DFT results

* AlGaNiO4 [Imma, #74], neutral gallium-on-nickel antisite defect, 28-atom cell: DD-RSH-CAM (remark: not the ground state; doubtful: the moment doesn't fit the electron count, so bands are partly filled on this k-mesh) theoretical largest energy gap near the Fermi level 4.311 eV, theoretical HOMO-LUMO gap 0.000 eV, cell spin magnetic moment 5.75 Bohr magnetons, maximum local spin moment 1.833 Bohr magnetons
* Ba2AuN2 [C2/c]: PBEsol heat of formation -0.62 eV/atom
* CrPS3Te [C2/m, #12]: r2SCAN+rVV10 harmonic mean of the directional hole effective masses 0.885 mₑ, maximum local spin moment 2.891 Bohr magnetons
* AuInPd2 [P4/mmm, #123], neutral vacant gold site, 32-atom cell: PBEsol+DMFT largest screened d-shell local moment in the paramagnetic phase 0.012 Bohr magnetons, largest instantaneous d-shell magnetic moment 0.665 Bohr magnetons
* GaMnNiRu(110) [F-43m, #216], 8.3 Å film: mBEEF work function 4.59 eV
* BaBi2Zn2(10-11) [P-3m1, #164], 7.2 Å film: HSE06 theoretical lowest direct band-gap energy E_dir 0.875 eV
* Co2P (dicobalt phosphide) [P-62m, #189], gold incorporated on the cobalt sublattice (4-fold site), 1 in 18: PBEsol electronic DOS in a window of about ±0.4 eV centered on the Fermi energy 0.886 states/eV per atom, DOS spin polarization near E_F -36.34 %, cell spin magnetic moment 6.591 Bohr magnetons, maximum local spin moment 0.941 Bohr magnetons
* Al9Nb2Ti [Fmmm, #69], neutral interstitial oxygen, 36-atom cell, from the pure elements: OFR2 (remark: doubtful: it includes the strain energy of another functional's geometry) E_f -1.94 eV
* AlFe5V4(110) [P4/mmm, #123], 8.0 Å film: r2SCAN (remark: doubtful) γ_surf 2.36 J m-2
* RbI3 (rubidium triiodide) [Pnma, #62], cesium incorporated on the rubidium sublattice, 1 in 8: PET-OMat-S (machine-learned potential) ΔE_sub -0.20 eV
* Cu2ZnSnS4 [I-42m], Y substituting for Sn, 1 in 4: HSE06 (remark: doubtful: it includes the strain energy of another functional's geometry) ΔE_sub -2.60 eV
* CuV2F12, sheet: r2SCAN maximum local spin moment 0.795 Bohr magnetons
* TiRe3Pd10Cu2 [Pmmm]: r2SCAN (remark: doubtful: it includes the strain energy of another functional's geometry) ΔE_mix vs. I4/mmm Ti2Pd5Cu and I4/mmm Re2Pd5Cu -5.058 meV per atom
* Ag5In4 [P-1, #2]: PET-OMAD-S (machine-learned potential) (remark: doubtful) minimum optical phonon frequency ω_min at the Γ point (imaginary modes negative) 45.58 cm^-1
* MoO3 (molybdic anhydride) [Pnna, #52], nitrogen incorporated on the oxygen sublattice (next to 2 Mo), 1 in 24: HSE06 theoretical largest energy gap near the Fermi level 1.708 eV, theoretical HOMO-LUMO gap 1.708 eV, cell spin magnetic moment 1 Bohr magnetons, maximum local spin moment 0.670 Bohr magnetons; vs observed: undoped MoO3 (Pnma): band gap 2.8 eV (powder, diffuse reflectance)
* Cs2NaTiBr6 [Fm-3m], (110) surface, 15.4 Å film: PBEsol electronic DOS in a window of about ±0.2 eV centered on the Fermi energy 0.655 states/eV per atom, DOS spin polarization near E_F 100 %, maximum local spin moment 0.983 Bohr magnetons
* As4Ga5N [Imm2, #44], neutral vacant arsenic site (site 2 of 2), 30-atom cell: PBEsol electronic DOS in a window of about ±0.4 eV centered on the Fermi energy 0.119 states/eV per atom
* FeTi2V [P4/mmm, #123], manganese incorporated on the vanadium sublattice, 1 in 8: r2SCAN unit-cell parameter a 2.956 Å, unit cell dimension c 6.303 Å, average distance from the dopant site to its 14 nearest neighbors 2.829 Å, relative change in volume per atom -0.956 %
* CdF6GaIn [P312, #149], oxygen incorporated on the fluorine sublattice, 1 in 18: HSE06 theoretical HOMO-LUMO gap 1.587 eV, cell spin magnetic moment 1 Bohr magnetons
* Si6V2W [C222, #21]: r2SCAN heat of formation -0.40 eV/atom
* YSeF [P-6m2], Zr substituting for Y, 1 in 8: r2SCAN theoretical largest energy gap near the Fermi level 1.395 eV, theoretical HOMO-LUMO gap 0.000 eV
* RuW [Pmma, #51]: PBEsol mean atomic volume 14.6 Å^3/atom
* Cu5GePt2 [Pbam, #55], silver incorporated on the platinum sublattice, 1 in 8: HISS electronic DOS in a window of about ±0.4 eV centered on the Fermi energy 0.227 states/eV per atom
* ordered Ge0.75Si0.25 [C2, #5], neutral silicon-on-germanium antisite defect (site 5 of 5), 24-atom cell, Ge-rich: PET-OMAD-S (machine-learned potential) E_f -0.46 eV